Computed values

formula	space group	theory	V/N [A^3/atom]	experimental value
cyanochroite (K2Cu(SO4)2·6H2O)	-	r²SCAN+U	10.4	volume 10.56 Å³/atom (diffraction)
orthorhombic K2SiO3	Cmce, orthorhombic	r2SCAN	15.7	K2SiO3 (P21/c): volume 16.80 Å³/atom (diffraction)
monoclinic BaPd2Sb2	P21/m, monoclinic	r²SCAN+rVV10	24.2	-
monoclinic CsSi2P3	C2/c, monoclinic	r2SCAN	24.6	-